Simulation summary

Q: What does PET-OMat-S (machine-learned potential) give for triclinic AgHg2InS2Se2 in P1, no. 1?
A: The polycrystalline shear wave velocity is 1.558 km/s and the Debye temperature from elastic constants is 171.9 K.

Q: What does DFT (PBEsol) give for tetragonal NbO4Sr2 in I4/mmm, no. 139?
A: The lowest optical phonon frequency at Γ (imaginary shown as negative) is 87.13 cm-1.

Task: estimate the DFT (PBEsol) result for MnFe5In4 in P4/mmm.
Answer: electronic DOS in a window of about ±0.2 eV centered on the Fermi energy 1.172 states/eV per atom, degree of spin polarisation around E_F -50.74 %, largest local magnetic moment (spin contribution) 2.140 Bohr magnetons, magneto-crystalline anisotropy energy (MAE) per volume (positive values favour an easy axis) -0.928 MJ/m³ and orbital part of the moment on the most strongly magnetic element 0.080 Bohr magnetons

Task: estimate the DFT (LDA) result for TlAgSe in P4/nmm.
Answer: elastic constant C11 58.09 GPa, elastic constant C12 30.63 GPa, elastic constant C13 42.98 GPa, elastic constant C33 51.76 GPa and elastic constant C44 -3.68 GPa

Task: estimate the HSE06+D3 result for C10H12As2O4 in P-1.
Answer: computed band-gap energy 5.01 eV

Task: estimate the PET-MAD-S 1.6+D3(BJ) (machine-learned potential) result for monoclinic magnesium metagermanate (MgGeO3) in P21/m, no. 11.
Answer: atomic volume 11.9 Å³ per atom
As measured, MgGeO3 (C2/c) has a volume of 10.88 Å³/atom (293 K, diffraction).

Task: estimate the PBEsol+DMFT result for rhombohedral CrGeMn2S6 in R3, no. 146.
Answer: maximum PM-phase persistent d-shell moment 2.911 Bohr magnetons and largest unscreened (instantaneous) d-shell local moment 3.193 Bohr magnetons

Task: estimate the WC result for rhombohedral Mg7Se5Te2 in R3m, no. 160.
Answer: computed direct band gap 1.633 eV

Q: What does DFT (PBEsol) give for monoclinic lead manganese tungstate (Pb2MnWO6) in P21/c, no. 14 (remark: not the ground state; doubtful: the gap is so narrow that the bands may be crossed or inverted)?
A: The computed band-gap energy is 0.04 eV.

Task: estimate the DFT (LDA) result for rhombohedral SZO (SrZrO3) in R3c, no. 161 (remark: doubtful).
Answer: atomic volume 13.4 Å³ per atom
In experiments on SrZrO3 (Pnma), the volume is 13.79 Å³/atom (diffraction).

Task: estimate the LAK result for tetragonal Pd2Ta3 in I4/mmm, no. 139.
Answer: electronic DOS in a window of about ±0.2 eV centered on the Fermi energy 0.642 states/eV per atom

Task: estimate the GW (G0W0@r2SCAN) result for monoclinic Al2In3PSb4 in C2, no. 5 (biaxially strained by +1.5% in the (001) plane).
Answer: computed direct band gap 1.049 eV

Task: estimate the DFT (PBEsol) result for tetragonal Ga2S2Te in I41md, no. 109 (biaxially strained by -2% in the (110) plane).
Answer: atomic volume 24.5 Å³ per atom

Task: estimate the DFT (r2SCAN) result for TiB3 in R-3m.
Answer: E_f -0.59 eV/atom

Q: What does PBEsol+SOC give for MnGe in P213 (spins up-up-down-down)?
A: The magnetization M is 0.00 μ_B/atom.
When MnGe (cubic B20 (FeSi type), P213) is measured, the saturation moment per atom is 1 μB (ceramic, high-field magnetisation).

Q: What does WC give for orthorhombic Al3Rh4Sc in Pmmm, no. 47?
A: The electronic DOS in a window of about ±0.2 eV centered on the Fermi energy is 0.283 states/eV per atom.